Simulation summary

## HgPt3O4 (Cmmm)
r²SCAN results
net magnetization: 0.00 μ_B/atom

## UAsP (P4/nmm, no. 129)
r²SCAN results
formation enthalpy: -0.86 eV/atom

## KNa₅O₃ (R3̄m, no. 166)
r2SCAN+rVV10 results
net magnetization: 0.00 μ_B/atom

## Na₂PdAs₂ (Cmcm, no. 63)
r²SCAN results
average volume per atom: 22.8 Å^3/atom

## Ac₂NiO₄ (I4/mmm, no. 139)
r2SCAN+U results
formation enthalpy: -3.01 eV/atom

## CaZn(CO3)2 (R-3)
GGA-PBE results
theoretical density: 3.36 g cm⁻³
energy above the convex hull of competing phases: 1 meV per atom
atomization energy per atom: 5.59 eV/atom
expt.: density 3.45 g/cm³ (minrecordite, given as specific gravity)

## Tl-1201 (TlSr₂CuO₅)
r²SCAN results
net magnetization: 0.01 μ_B/atom

## LiNiSb (F4̄3m, no. 216)
r²SCAN results
net magnetization: 0.00 μ_B/atom

## KTbO₂ (R3̄m, no. 166)
HSE results
remark: 4f levels left out
calculated energy gap: 5.49 eV

## CaFe2Si2 (I4/mmm)
r²SCAN results
maximum on-site magnetic moment: 2.35 Bohr magnetons
magnetisation μ_0M: 0.00 T
unsigned degree of spin polarisation at E_F: 0.0 %
min(E_non-FM) − E_FM: -7 meV per magnetic atom

## LiCaAl(OH)6 (R3)
r2SCAN+rVV10 results
average volume per atom: 7.9 Å^3/atom

## CrSiTe₃ (R3̄, no. 148)
r²SCAN results
calculated energy gap: 0.69 eV
expt.: band gap 0.4 eV (layered rhombohedral R-3, single crystal, 300 K, UV-visible absorption)

## B₂SeS (P2/m, no. 10)
r2SCAN+rVV10 results
formation enthalpy: -0.35 eV/atom

## Rb3AlO3 (C2/m)
r2SCAN+rVV10 results
net magnetization: 0.00 μ_B/atom

## CsAgMnF₇ (P2₁/m, no. 11)
r2SCAN+U results
calculated E_g (direct): 1.18 eV

## CsInSn₂Te₆ (P1, no. 1)
r2SCAN+rVV10 results
average volume per atom: 39.3 Å^3/atom

## CoHfF₆ (P1̄, no. 2)
r2SCAN+U results
net magnetization: 0.00 μ_B/atom

## Mn4SnTe5 (C2221)
a test of r2SCAN+rVV10's magnetic order (no splitting calculated) results
HSE06-calculated average altermagnetic (AM) splitting of opposite-spin bands: 0.000 eV

## SiH₃Br (Cmc2₁, no. 36)
r2SCAN+D4 results
average volume per atom: 17.6 Å^3/atom

## KV3O6 (P-1)
r2SCAN+U results
remark: the magnetic order is undecided
net magnetization: 0.40 μ_B/atom

## Ba₂BiScO₆ (Fm3̄m, no. 225)
HSE results
calculated energy gap: 3.47 eV

## Pb₂PtI₆ (P2₁/c, no. 14)
r²SCAN results
formation enthalpy: -0.55 eV/atom

## HfGeO₄ (I4₁/amd, no. 141)
GGA-PBE results
theoretical density: 7.30 g cm⁻³
energy above the convex hull of competing phases: -7 meV per atom
atomization energy per atom: 6.31 eV/atom

## MgMnVTe3 (P-6c2), double counting: following, kelvin: 600
PBEsol+DMFT at 600 K results
magnetic-ion share of the DOS at whichever edge of that gap has the smaller share: 27 %